DFT results

Ta3NbO10 (P1) by WC (remark: doubtful: it includes the strain energy of another functional's geometry) => ΔEf -3.01 eV/atom
TiPBr (P3m1), free-standing 2D crystal, thickness 1 layer by rVV10 => ΔEf -0.85 eV/atom
B2 ScRu by PET-OMAD-S (machine-learned potential) => ΔEf -0.50 eV/atom; vs lab value: formation enthalpy = -89 kJ/mol, or -0.4612 eV/atom (powder, direct synthesis calorimetry)
BAlNP (Pmc21) by PBEsol => ΔEf -0.63 eV/atom
HfThSi2O8 (I-4m2) by PBEsol => ΔEf -3.33 eV/atom
zinc-blende MgSe by PBE => ΔEf -1.26 eV/atom; vs lab value: MgSe (phase not stated): formation enthalpy = -272.9 kJ/mol
ZrTiNbN3 (Imm2) by PBEsol (remark: doubtful: it includes the strain energy of another functional's geometry) => ΔEf -1.69 eV/atom
WGeSi (Amm2) by SevenNet-0 (machine-learned potential) => ΔEf -0.20 eV/atom
Ge2ZrTiO8 (P2/m) by PBEsol => ΔEf -2.47 eV/atom
Mg4Ge2SnSiN8 (P1) by PET-OMAD-S (machine-learned potential) => ΔEf -0.78 eV/atom
Ni8Mg3MnSn4 (Pm-3m) by PBE => ΔEf -0.26 eV/atom
Ge2BiSbTe5 (Cm) by r2SCAN (remark: doubtful: it includes the strain energy of another functional's geometry) => ΔEf -0.07 eV/atom
Co2HfSi2 (I4/mmm) by LDA (remark: doubtful: it includes the strain energy of another functional's geometry) => ΔEf -0.87 eV/atom
Sb4Se3Te3 (C2/m) by SCAN (remark: doubtful: it includes the strain energy of another functional's geometry) => ΔEf -0.16 eV/atom
LaScNb2O8 (I-4) by rSCAN => ΔEf -3.37 eV/atom
Pb4SnSeS4 (Imm2) by PET-MAD-S 1.6 (machine-learned potential) => ΔEf -0.64 eV/atom
Hf2Ti2AlN3 (P63/mmc) by RPBE (remark: doubtful: it includes the strain energy of another functional's geometry) => ΔEf -1.25 eV/atom
CrTaC2 (P-6) by PBE => ΔEf 0.11 eV/atom
SnSi2 (Imma) by vdW-DF (remark: doubtful: it includes the strain energy of another functional's geometry) => ΔEf 0.20 eV/atom
Cd4Mg3HgS4Se4 (P3m1) by PBEsol => ΔEf -0.80 eV/atom
InGa5P6 (Cm) by r2SCAN (remark: doubtful: it includes the strain energy of another functional's geometry) => ΔEf -0.49 eV/atom
ZrTaSnSe5S, free-standing 2D crystal by MACE-MPA-0 (machine-learned potential) => ΔEf -0.84 eV/atom
wurtzite-stannite Li2CdGeS4 by r2SCAN (remark: doubtful: it includes the strain energy of another functional's geometry) => ΔEf -1.02 eV/atom
ScVC2 (R-3m) by PET-OMat-S (machine-learned potential) => ΔEf -0.48 eV/atom
Y2CaSe4 (Fd-3m) by r2SCAN (remark: doubtful: it includes the strain energy of another functional's geometry) => ΔEf -2.19 eV/atom
Zn4Sn2SiGeO12 (R3) by PBE => ΔEf -1.60 eV/atom
Sb4SeS5 (Cm) by PBE+D3 => ΔEf -0.32 eV/atom
Bi2Se3 (Pnma) by PET-MAD-S 1.6 (machine-learned potential) => ΔEf -0.42 eV/atom; vs lab value: Bi2Se3 (R-3m): formation enthalpy = -139.95 kJ/mol
MgZn3O4 (P3m1) by PBEsol => ΔEf -1.80 eV/atom
CdZn3S3Se (Cm) by PBE (remark: doubtful: it includes the strain energy of another functional's geometry) => ΔEf -0.71 eV/atom
BaSrTi2O6 (P4/mmm) by r2SCAN (remark: doubtful: it includes the strain energy of another functional's geometry) => ΔEf -3.43 eV/atom
Na4SrCaV8O24 (P422) by PBEsol => ΔEf -2.52 eV/atom